DFT results

Formula; Space group; Case; Theory; Remark; Result; measured
1T-HfS2; -; +0.5% equibiaxial strain in (0001); LDA; -; average volume per atom 21 Å^3/atom; -
ReRu; #156; +1.5% equibiaxial strain in (0001); PBEsol; -; average volume per atom 14 Å^3/atom; -
BiInSTe2; -; 2D form; PBEsol+D3(BJ); doubtful; electron affinity 4.8 eV; -
Ga6Al2NP7; #6; -; RPBE; -; hole conductivity effective mass (directional harmonic mean) 0.240 m_e; -
CsRbMnCl4; #107; FM ordering; PBEsol; -; magnetic moment 0.7 μ_B/atom; -
InAl2P3; #36; -; GLLB-SC; doubtful; electron band mass 0.36 m_e; -
RbCeOSe; #25; -; PBE+D3(BJ); -; magnetic moment 0.2 μ_B/atom; -
SnSiO4; #31; -0.75% equibiaxial strain in (100); PET-MAD-S 1.6 (machine-learned potential); -; "strain energy 1.481 meV/atom; average in-plane stress (tensile positive) -3.306 GPa"; -
Ga2PSb; P-4m2; on the lattice of In2PSb; PBEsol; -; K_0 19 GPa; -
VZn2Ge; #123; same cell size and shape as HfZn2Ge; r2SCAN; -; magnetic moment 0.5 μ_B/atom; -
hexagonal diamond Sn; -; -; PET-MAD-S 1.6 (machine-learned potential); -; lowest Γ-point phonon frequency excluding acoustic modes (imaginary reported as negative) 35.20 cm⁻¹; -
CSi3; #156; ε = +1% along [0001], all other strain components zero; Tersoff (force field); without LO-TO splitting; maximum zone-center phonon frequency (no LO-TO splitting) 841 cm⁻¹; -
Si3Sn; #115; +1.6% biaxial strain parallel to (001), zero out-of-plane strain; r2SCAN; -; "strain energy 6.599 meV/atom; average in-plane stress (tensile positive) 2.718 GPa"; -
Fe3Co2Mn; #164; +2% equibiaxial strain in (10-10); PBEsol; -; "c-axis length 4.943 angstrom; ρ_calc 8.372 g/cm3; average nearest-neighbor distance 2.408 angstrom; shortest Co nearest-neighbour distance 2.408 angstrom; maximum first-shell bond length around cobalt 2.479 angstrom"; -
Be2Zn3S3Se2; #160; -; WC; -; electron band mass 0.20 m_e; -
RhCu3; #65; -1.5% equibiaxial strain in (001); PBE; doubtful; average in-plane stress (tensile positive) -3.333 GPa; -
RbLaSn2S6; #123; -; PBEsol; -; average volume per atom 25 Å^3/atom; -
Mg4GdZn8; #12; -; PBE+U; -; "cell length a 10.77 angstrom; cell parameter along the b axis 9.309 angstrom; c-axis length 5.458 angstrom; angle between the a and c axes of the conventional cell 120.2 °"; -
Li2CaSi2O6; #148; -; MACE-MPA-0 (machine-learned potential); -; average volume per atom 14 Å^3/atom; -
In4SbAlN6; #156; -; PET-MAD-S 1.6 (machine-learned potential); without LO-TO splitting; maximum zone-center phonon frequency (no LO-TO splitting) 748 cm⁻¹; -
PtNiSi2; #26; uniaxial [010] strain of +1.2%; r2SCAN; -; calculated VBM–CBM gap 0.0 eV; -
Li4Ga4SSe7; P3m1; -; r2SCAN; -; density of states within about 0.4 eV of the Fermi energy 0.110 states/eV per atom; -
Pt5PdGe2Si; Amm2; +3% uniaxial strain along [010], other dimensions held; r2SCAN; -; "density of states within about 0.2 eV of the Fermi energy 0.217 states/eV per atom; strain energy 10.36 meV/atom; σ (uniaxial, tension positive) 7.154 GPa"; -
Pb6ZnTe7; #166; -; GFN1-xTB (tight binding); -; K_0 83 GPa; -
CsFeS2; #71; uniaxial [010] strain of +1.5%; r2SCAN; -; average volume per atom 30 Å^3/atom; unstrained CsFeS2 (Immm): volume = 28.79 Å³/atom (diffraction)
Sc12MnCoTe4; #189; under an applied pressure of 2 GPa; AM05; -; density of states within about 0.4 eV of the Fermi energy 0.988 states/eV per atom; -
Co3Ag3Sb2; P4mm; -; PW91; doubtful: it includes the strain energy of another functional's geometry; ΔH_f 0.2 eV per atom; -
TaTi3Zn2Si2; Cmcm; -; optB88-vdW; doubtful: it includes the strain energy of another functional's geometry; ΔH_f -0.3 eV per atom; -
HfZr3N4; #12; uniaxial [010] strain of +1.6%; PBEsol; -; "density of states within about 0.2 eV of the Fermi energy 0.311 states/eV per atom; strain energy 3.340 meV/atom; σ (uniaxial, tension positive) 5.751 GPa"; -
SiH; #164; -; r²SCAN+D3(BJ); doubtful; hole conductivity effective mass (directional harmonic mean) 0.285 m_e; -
ZnSnPAs; I212121; -1% biaxial strain in the (001) plane; PBE; -; average volume per atom 24 Å^3/atom; -
PbFeF4; #140; -; PBE+U; -; magnetic moment 0.7 μ_B/atom; -